antifluorite lithium selenide by PBEsol → average volume per atom 17.5 Å3/atom; vs observed: volume = 18.05 Å³/atom (diffraction)
BaCoCO2 in P4/mmm by PBE → formation energy from the elements -0.55 eV per atom
β-quartz silica, uniaxially strained by +2% along [0001] by Tersoff (force field) → average volume per atom 14.3 Å3/atom; vs observed: unstrained SiO2 (P6222): volume = 13.23 Å³/atom (diffraction)
strontium zirconium rhodium oxide Sr3ZrRhO7 in I4mm by SevenNet-0 (machine-learned potential) → formation energy from the elements -2.48 eV per atom
ZnSiPSb in I2_12_12_1 by SevenNet-l3i5 (machine-learned potential) (remark: without LO-TO splitting) → ω_max(Γ) 399 cm⁻¹
iron selenide in P6_3/mmc by PBEsol → unit cell dimension a 3.728 Å, c 4.904 Å, ρ_calc 7.584 g/cm^3, mean nearest-neighbor separation 2.465 Å, min. Fe–1NN distance 2.452 Å, distance from Fe to its farthest first-shell neighbor 2.477 Å; vs observed: a = 3.64, c = 5.96 Å (NiAs type), density = 6.7 g/cm³ (hexagonal, 298 K)
CoPt in Pm-3m by PBEsol (remark: doubtful: the cell is unstable against strain in DFT) → c11 128.2 GPa, c12 297.4 GPa, c44 142.3 GPa
Zr4SSe6Te in Pm by PBE+D3(BJ) → ρ_calc 5.592 g/cm^3, mean nearest-neighbor separation 2.664 Å, unit cell dimension a 6.360 Å, lattice parameter b 3.672 Å, c 12.69 Å, β (conventional cell) 90.03 °
hafnium niobium vanadium oxide HfNbV2O8 in P2/m by SCAN → average DOS within approximately ±0.4 eV of the Fermi level 0.313 states/eV per atom, spin polarization near the Fermi level 91.80 %, highest spin moment of any atom 1.390 Bohr magnetons
barium copper sulfide Ba2CuS3 in P-6 by PET-OMat-S (machine-learned potential) → c11 35.15 GPa, c12 45.82 GPa, c13 4.27 GPa, c33 60.19 GPa, c44 -3.12 GPa
zinc oxide, uniaxially strained by -1% along [1-100] by LDA → electron effective mass 0.15 m0; vs observed: unstrained ZnO (P63mc): electron mass = 0.24 m_e (298 K)
GeSiN2 in R3m, +2% (0001) biaxial strain, out-of-plane dimension fixed by LDA → E(ε) − E(0) 13.77 meV/atom, mean in-plane normal stress in the tension-positive convention 8.159 GPa
Ru2GeSi in P4/mmm by PET-OMat-S (machine-learned potential) → average volume per atom 13.3 Å3/atom
sodium tantalate in P4/mbm, at 8 GPa by PBE → relative enthalpy ΔH vs. the Pm-3m polymorph -30.24 meV/atom
ZrSi3O8 in C222 by HSEsol → calculated electronic band gap 5.94 eV
Ta2CP in P6_3/mmc by r2SCAN → average volume per atom 13.5 Å3/atom
intermetallic BeFeNi2 in P4/mmm, biaxial ε_∥ = +2.25%, (001) plane by PBE → strain component in the direction normal to (001) -2.538 %
fluorite-type cobalt disilicide, biaxial ε_∥ = +2.4%, (001) plane by GFN1-xTB (tight binding) → E(ε) − E(0) 8.103 meV/atom, mean in-plane normal stress in the tension-positive convention 3.946 GPa
indium gallium phosphide InGa2P3 in I-4m2, biaxial ε_∥ = +2.25%, (110) plane by GFN1-xTB (tight binding) → E(ε) − E(0) 7.359 meV/atom, mean in-plane normal stress in the tension-positive convention 2.180 GPa
GeSb2Se4, freestanding sheet, uniaxial ΔL/L_0 = +1% along the in-plane direction orthogonal to a shortest lattice vector by PBE (remark: doubtful) → ionization potential 4.85 eV
potassium cesium sulfide K5CsS6 in Amm2 by PET-OMAD-S (machine-learned potential) → bulk modulus B_0 19 GPa
iron in Fm-3m by PBE (remark: doubtful) → average DOS within approximately ±0.2 eV of the Fermi level 1.708 states/eV per atom, average band velocity magnitude at E_F 3.593 10⁵ m/s, Hill shear modulus 177.7 GPa, Hill-averaged Young's modulus 441.8 GPa, c11 428.4 GPa, c12 216.0 GPa; vs observed: Fe (Im-3m): shear modulus = 82 GPa (polycrystal, electrolytic), Young's modulus = 211.4 GPa (293 K, soft)
NiCu in C2/m, +3.6% shear strain between [001] and [010] by PW91 → net spin moment 0.10 μ_B/atom
intermetallic Fe5Co2Pt2Ni in P4/mmm, uniaxially strained by -1% along [110] by PBEsol → average strain perpendicular to the loading direction 0.373 %
intermetallic FeCo3PtNi3 in P4mm, uniaxially strained by +2% along [001] by BLYP → net spin moment 1.26 μ_B/atom
intermetallic Ta2GaAl in Pmmm, biaxial ε_∥ = -0.75%, (001) plane by PBEsol → calculated electronic band gap 0.00 eV
iridium platinum silicide IrPt3Si4 in Pm by SCAN (remark: doubtful: it includes the strain energy of another functional's geometry) → formation energy from the elements -0.84 eV per atom
K2HF in P4/mmm, biaxial ε_∥ = +1%, (110) plane by WC → calculated E_g (direct) 3.989 eV
SnGe in F-43m, -1.5% biaxial strain in the (110) plane, other dimensions held by LAK → average DOS within approximately ±0.2 eV of the Fermi level 0.006 states/eV per atom
HfZr3O8 in I-42m, +1.5% biaxial strain in the (110) plane by PBEsol → E(ε) − E(0) 4.218 meV/atom, mean in-plane normal stress in the tension-positive convention 3.858 GPa
potassium sodium iron fluoride KNaFeF4 in I4mm, at 12 GPa by PBEsol → calculated electronic band gap 0.20 eV
intermetallic IrRuCo2 in P4/mmm by PET-OMat-S (machine-learned potential) → lowest zone-center optical phonon frequency (negative if imaginary) 133.7 cm⁻¹